Within PBEsol, hexagonal Be in P63/mmc is found to have a ρ_0 × λ (∥ c) of 25.16 10⁻¹⁶ Ω m². Experiment gives unstrained SiO2 (rutile (stishovite), P42/mnm) a highest zone-centre phonon of 967 cm⁻¹ (Raman scattering). Within PBEsol, stishovite (SiO2) in P42/mnm (-1.2% uniaxial strain along [110]) (remark: without LO-TO splitting) is found to have a highest Γ-point phonon frequency of 941 1/cm. tetragonal MgZnSe2 in P-4m2 was studied in PET-MAD-S 1.6 (machine-learned potential), where its mean phonon thermal conductivity κ_ph at a temperature of 300 K equals 17.15 W m-1 K-1, its lattice contribution to the thermal conductivity normal to the c axis at 300 K equals 17.93 W m-1 K-1, its c-axis κ_lat at 300 K equals 15.61 W m-1 K-1 and its orientation-averaged phonon thermal conductivity at 300 K for isotopically pure material equals 18.44 W m-1 K-1. orthorhombic Sr2CuO3 in Immm was studied in PBEsol, where its formation enthalpy equals -2.19 eV atom⁻¹. In experiments on YIn3 (Pm-3m), the volume is 24.33 Å³/atom (diffraction). AuCu3-type YIn3 in Pm-3m was studied in PBE, where its cell volume per atom equals 24.9 A^3/atom. hexagonal MoP in P-6m2 (+4.5% biaxial strain parallel to (10-10), zero out-of-plane strain) was studied in PBEsol, where its nearest-neighbor distance averaged over all atoms equals 2.499 Å, its min. Mo–1NN distance equals 2.499 Å and its maximum distance from Mo to its first-shell neighbors equals 2.526 Å. tetragonal In2PAs in P-4m2 was studied in r2SCAN, where its theoretical band gap E_g equals 0.58 eV. Within MEAM (force field), alpha-Ti in P63/mmc (at 3 GPa) (remark: without LO-TO splitting) is found to have a highest Γ-point phonon frequency of 269 1/cm. trigonal TaHfC2 in P-3m1 was studied in PBEsol, where its cell volume per atom equals 12.2 A^3/atom. cubic NiSi2 in Fm-3m (applied [001]–[110] shear of +1.5%) was studied in GFN1-xTB (tight binding), where its lowest Γ-point phonon frequency excluding acoustic modes (imaginary reported as negative) equals 174.4 1/cm. rhombohedral CdCl2 in R-3m (+2.4% strain along [11-20], no Poisson relaxation) was studied in PBE+D3(BJ), where its strain energy per atom equals 1.663 meV atom⁻¹ and its uniaxial stress (+ tensile, − compressive) equals 1.212 GPa. Within HSE06, InAl2P2Sb in I-4m2 is found to have a theoretical band gap E_g of 1.58 eV.